When AlCdPS [R3m] is calculated with PBEsol, the m_h* (harmonic average over directions) is 0.333 m_e, the Voigt–Reuss–Hill shear modulus is 30.85 GPa, the aggregate Young's modulus Y (VRH) is 81.25 GPa, the elastic tensor component C11 is 118.9 GPa and the elastic tensor component C12 is 49.48 GPa.
When GePSbZn [Cm] is calculated with vdW-DF-cx, the computed band gap is 0.00 eV.
We ran PBEsol on Cs₂F₅MoO [I4mm] (-1.2% biaxial strain in the (001) plane) and found that its minimum optical phonon frequency ω_min at the Γ point (imaginary modes negative) is 43.36 1/cm.
We ran HSE06 on AsLa₂Pd₂Sn [P6̄m2] (at 2 GPa) and found that its electronic DOS in a window of about ±0.2 eV centered on the Fermi energy is 0.409 states/eV per atom.
We ran HSE06 on Cu₄PdY [R3m] (remark: without LO-TO splitting) and found that its highest-frequency Γ mode without LO–TO splitting is 293 1/cm.
When Pd3CuAg2O6 [P2/m] is calculated with r2SCAN, the cell volume per atom is 12.9 Å3/atom.
When PtSe [R3m] (+1% biaxial strain in the (0001) plane) is calculated with PET-OMAD-S (machine-learned potential), the minimum optical phonon frequency ω_min at the Γ point (imaginary modes negative) is 74.78 1/cm.
When Au₂Nb [Cmcm] is calculated with BEEF-vdW (remark: doubtful: it includes the strain energy of another functional's geometry), the heat of formation is -0.02 eV atom⁻¹.
When zinc-blende BN (+1.5% shear strain between [110] and [001]) is calculated with PBEsol (remark: without LO-TO splitting), the highest-frequency Γ mode without LO–TO splitting is 1067 1/cm. Experiment gives unstrained BN (F-43m) a highest zone-centre phonon of 1054 cm⁻¹.
We ran HSEsol+SOC on Cd₂HgMg₂Te₅ [R3m] (-3.6% biaxial strain in the (0001) plane, other dimensions held) and found that its computed band gap is 1.20 eV.
When Hf2WCu [P4/mmm] is calculated with PBEsol, the computed band gap is 0.00 eV.
We ran SevenNet-0+D3(BJ) (machine-learned potential) on CaO₆Sn₂Sr [Imm2] (remark: without LO-TO splitting) and found that its highest-frequency Γ mode without LO–TO splitting is 733 1/cm.
When NiAs-type AlP (at 8 GPa) is calculated with r2SCAN (remark: without LO-TO splitting), the highest-frequency Γ mode without LO–TO splitting is 489 1/cm.
When CsKO₄Sb₂ [C2] is calculated with r2SCAN (remark: without LO-TO splitting), the highest-frequency Γ mode without LO–TO splitting is 623 1/cm.
When Hf3ZrRh2 [P4mm] is calculated with r2SCAN, the cell volume per atom is 18.8 Å3/atom.
We ran r2SCAN on CaClO [C2/m] (remark: doubtful: two programs disagree under PBEsol) and found that its c is 9.161 Å.
We ran r2SCAN on CGeSi₆ [P3m1] (+0.5% biaxial strain in the (0001) plane) and found that its strain perpendicular to the (0001) plane is -0.160 %.
We ran HSE06 on Ge₂MgPdSr [F222] and found that its computed band gap is 0.00 eV.
When CsRbMg2As2 [P4mm] is calculated with PET-MAD-S 1.6 (machine-learned potential) (remark: without LO-TO splitting), the highest-frequency Γ mode without LO–TO splitting is 282 1/cm.
We ran MACE-MPA-0 (machine-learned potential) on InGa2AlP4 [C2/m] (on the lattice of InGa2AlAs4) and found that its minimum optical phonon frequency ω_min at the Γ point (imaginary modes negative) is -109.7 1/cm.
When t-O₂Zr is calculated with PBEsol, the minimum optical phonon frequency ω_min at the Γ point (imaginary modes negative) is 117.5 1/cm, the lattice thermal conductivity (κ_xx + κ_yy + κ_zz)/3 at 300 K is 5.485 W m-1 K-1, the in-plane (⊥ c) lattice thermal conductivity at 300 K is 6.120 W m-1 K-1, the c-axis lattice thermal conductivity at 300 K is 4.215 W m-1 K-1 and the mean κ_lat of the monoisotopic crystal at T = 300 K is 5.505 W m-1 K-1. Experimentally, it has a thermal conductivity of 2.5 W/(m K) (tetragonal, ceramic, 293 K, Y2O3-stabilised (Y-TZP)).
When ordered Si₀.₅Sn₀.₂₅Ge₀.₂₅ [Cc] (+2% uniaxial strain along [001]) is calculated with GFN1-xTB (tight binding), the strain-induced change in total energy is 2.864 meV atom⁻¹ and the stress along the uniaxial loading direction (positive for tension) is 1.872 GPa.
We ran HSEsol on AlNi₂Y [P6₃/mmc] (on the lattice of ScNi2Al) and found that its computed band gap is 0.00 eV.
When CoMo₂P [Amm2] is calculated with HSE06, the computed band gap is 0.00 eV.